Simulation summary

In the lab, LiBa4Ga5Se12 (P-421c) shows a = 13.591, c = 6.515 Å (93 K, diffraction). According to r²SCAN, LiBa4Ga5Se12 in P-421c has a lattice constant a of 13.717 Å and a lattice constant c of 6.561 Å.

When LaH2 (Fm-3m) is measured, a = 5.66 Å (fcc, approximate value, X-ray diffraction). At the r2SCAN+rVV10 level, fluorite-type lanthanum dihydride shows a lattice constant a of 5.647 Å.

Measurements on Ca (Fm-3m) find a = 5.588 Å (ccp, 298 K, average of several determinations). According to PBE+D3, fcc calcium in Fm-3m has a lattice constant a of 5.435 Å.

In the lab, Zn3P2 (P42/nmc) shows a = 8.113, c = 11.47 Å (tetragonal, Zn3P2 type (D5_9), single crystal, single-crystal X-ray diffraction). According to LDA, α-zinc phosphide has a lattice constant a of 7.889 Å and a lattice constant c of 11.115 Å.

As measured, WB2 (P63/mmc) has a = 2.981 Å (powder, 300 K, X-ray diffraction). According to r²SCAN, hP12-tungsten diboride in P63/mmc has a lattice constant a of 3.012 Å and a lattice constant c of 13.952 Å.

In the lab, GeS (Pnma) shows a = 10.47, b = 3.641, c = 4.297 Å (diffraction, on the paper's own axes). According to RPBE, orthorhombic GeS in Pnma (remark: it relaxed far from the starting structure) has a lattice constant a of 15.118 Å, a lattice constant b of 3.615 Å and a lattice constant c of 4.942 Å.

Experiment gives TaAl3 (I4/mmm) a = 3.84, c = 8.56 Å (DO22). According to GGA-PBE, D022 tantalum trialuminide in I4/mmm has a lattice constant a of 3.859 Å and a lattice constant c of 8.567 Å.

In experiments on RuP4 (P-1), a = 4.713 Å (diffraction, on the paper's own axes). At the r2SCAN+D4 level, β-ruthenium tetraphosphide in P-1 shows a lattice constant a of 4.716 Å, a lattice constant b of 7.147 Å, a lattice constant c of 7.523 Å, a cell angle α of 111.09 degrees, a cell angle β of 90.37 degrees and a cell angle γ of 100.52 degrees.

According to RPBE, CsPbI2Br in Pnma has a lattice constant a of 9.288 Å, a lattice constant b of 12.156 Å and a lattice constant c of 9.072 Å.

In the lab, ThOSe (P4/nmm) shows a = 4.04, c = 7.02 Å (PbFCl type). According to revTPSS, ThOSe in P4/nmm has a lattice constant a of 4.028 Å and a lattice constant c of 7.036 Å.

When Co2TiGa (Fm-3m) is measured, a = 5.85 Å (Heusler). At the MS2 level, L21 Co2TiGa shows a lattice constant a of 5.815 Å.

According to rVV10, K2EuGeSe5 in P21/c has a lattice constant a of 11.968 Å, a lattice constant b of 10.017 Å, a lattice constant c of 8.856 Å and a cell angle β of 89.44 degrees.

Experiment gives LaCoGe3 (I4mm) a = 4.351, c = 9.872 Å (tetragonal BaNiSn3 type, 300 K, powder X-ray diffraction). According to LAK, LaCoGe3 in I4mm has a lattice constant a of 4.397 Å and a lattice constant c of 9.990 Å.

As measured, CsErZnTe3 (Cmcm) has a = 4.36, b = 16.706, c = 11.534 Å (153 K, diffraction, on the paper's own axes). At the rev-vdW-DF2 level, CsErZnTe3 in Cmcm shows a lattice constant a of 4.362 Å, a lattice constant b of 16.728 Å and a lattice constant c of 11.539 Å.

As measured, ScRu (Pm-3m) has a = 3.203 Å (diffraction). According to SCAN, B2 ScRu in Pm-3m has a lattice constant a of 3.186 Å.

In experiments on CsSbS2 (P21/c), a = 7.715, c = 7.059 Å (structure determination, on the paper's own axes). According to vdW-DF2, CsSbS2 in P21/c has a lattice constant a of 8.192 Å, a lattice constant b of 9.957 Å, a lattice constant c of 7.305 Å and a cell angle β of 99.60 degrees.

As measured, CsOs2O6 (Fd-3m) has a = 10.149 Å (β-pyrochlore). At the optB86b-vdW level, beta-pyrochlore CsOs2O6 shows a lattice constant a of 10.185 Å.

Measurements on TlSbS2 (P-1) find a = 6.123, b = 6.293, c = 11.838 Å (on the paper's own axes). At the HSEsol level, triclinic thallium antimony sulfide shows a lattice constant a of 6.131 Å, a lattice constant b of 6.329 Å, a lattice constant c of 11.668 Å, a cell angle α of 101.75 degrees, a cell angle β of 97.33 degrees and a cell angle γ of 104.59 degrees.

Measurements on Pd2ZrSn (Fm-3m) find a = 6.561 Å (cubic MnCu2Al-type full Heusler, 300 K, powder XRD). At the LDA level, Pd2ZrSn in Fm-3m shows a lattice constant a of 6.492 Å.

In experiments on LaS (Fm-3m), a = 5.84 Å (rock-salt). At the HSEsol level, rock salt lanthanum monosulfide in Fm-3m shows a lattice constant a of 5.812 Å.

In experiments on TiB (Pnma), a = 6.12, b = 3.06, c = 4.56 Å (diffraction, on the paper's own axes). At the rVV10 level, TiB in Pnma shows a lattice constant a of 6.123 Å, a lattice constant b of 3.054 Å and a lattice constant c of 4.576 Å.

When TiBe12 (I4/mmm) is measured, a = 7.35, c = 4.19 Å (powder diffraction). At the optB88-vdW level, ThMn12-type titanium beryllide shows a lattice constant a of 7.309 Å and a lattice constant c of 4.132 Å.

As measured, NdAlGe (I41md) has a = 4.236, c = 14.657 Å (LaPtSi-type tetragonal, 300 K, powder XRD). According to revPBE+D3, NdAlGe in I41md has a lattice constant a of 4.193 Å and a lattice constant c of 14.628 Å.

Experiment gives CsHoZnTe3 (Cmcm) a = 4.376, b = 16.721, c = 11.582 Å (153 K, diffraction, on the paper's own axes). At the PBE+D3 level, CsHoZnTe3 in Cmcm shows a lattice constant a of 4.344 Å, a lattice constant b of 16.720 Å and a lattice constant c of 11.502 Å.